NdAlSi (I41md): calculated and measured properties

### Net moment
| source | value | notes |
|---|---|---|
| PBE | 1.142 μB/atom | calculated |
| measured | 0.9667 μB | saturation moment per atom, noncentrosymmetric tetragonal I4_1md, single crystal, in a saturating field, 2 K, magnetometry |

### Lattice constant c
| source | value | notes |
|---|---|---|
| PBE | 14.58 Å | calculated |
| measured | 14.492 Å | single crystal, 100 K, single-crystal neutron diffraction |

### Lattice constant a
| source | value | notes |
|---|---|---|
| PBE | 4.256 Å | calculated |
| measured | 4.197 Å | single crystal, 100 K, single-crystal neutron diffraction |